DFT results

Task: estimate the r²SCAN result for zirconium incorporated on the calcium sublattice (ZrCa) in tetragonal CaRhGe3 (space group No. 107) (sublattice concentration 1/5).
Answer: a-axis lattice constant 4.334 angstrom, c lattice constant 10.12 angstrom, average bond length at the dopant site (17 nearest neighbors) 3.330 angstrom and lattice volume change on a per-atom basis -1.498 %

Task: estimate the HSE06 result for bromine incorporated on the chlorine sublattice (BrCl) (site 3 of 3) in monoclinic Pb2PdCl6 (space group No. 14) (4.17% Br substitution).
Answer: a-axis lattice constant 9.532 angstrom, b lattice parameter 6.654 angstrom, c lattice constant 7.930 angstrom, average bond length at the dopant site (3 nearest neighbors) 2.987 angstrom and lattice volume change on a per-atom basis 0.701 %

Q: What does r²SCAN give for rhombohedral BaBiO3 (space group R-3)?
A: The a-axis lattice constant is 6.203 angstrom and the c lattice constant is 14.97 angstrom.
In the lab, it shows a = 6.179, c = 15.039 Å (diffraction).

Task: estimate the r²SCAN result for carbon incorporated on the nitrogen sublattice (CN) (site 4 of 5) in monoclinic Ga5AlN5P (space group No. 8) (6.67% C substitution).
Answer: a-axis lattice constant 12.26 angstrom, b lattice parameter 3.221 angstrom, c lattice constant 7.873 angstrom, average bond length at the dopant site (4 nearest neighbors) 1.970 angstrom and lattice volume change on a per-atom basis 0.263 %